Simulation summary

| compound | symmetry | system | method | result | experiment |
|---|---|---|---|---|---|
| ordered Ta0.5Nb0.5WCo4 | P3m1 | -3% [1-100] uniaxial strain | HISS+SOC | density of states within about 0.4 eV of the Fermi level 0.612 states/eV per atom | - |
| HfS2 | - | nanosheet | DFT-LDA | ionization energy 6.42 eV | - |
| LiZrRhGe | F-43m | - | GGA-PBEsol | static dielectric constant 28.3 | - |
| MoRuIrO6 | P-3m1 | pressure: 4 GPa | GGA-PBEsol | volume 9.4 Å³ per atom | - |
| BaWP3 | C2/m | - | GGA-PBEsol | formation energy -0.40 eV per atom | - |
| K2O | R-3m | - | rev-vdW-DF2 | lowest optical phonon at the zone centre (negative if imaginary) 60.06 cm⁻¹ | - |
| C4H4GaI3N2 | P-1 | +1.6% biaxial strain in the (001) plane | r2SCAN+D3(BJ) | volume 19.9 Å³ per atom | unstrained C4H4GaI3N2 (P-1): volume = 19.56 Å³/atom (123 K, diffraction) |
| MgTiN2 | R-3m | - | GGA-PBEsol | shear modulus (Hill average) 163.9 GPa; Young's modulus (Hill average) 391.3 GPa; elastic constant C11 482.6 GPa; elastic constant C12 104.6 GPa; elastic constant C13 80.32 GPa | - |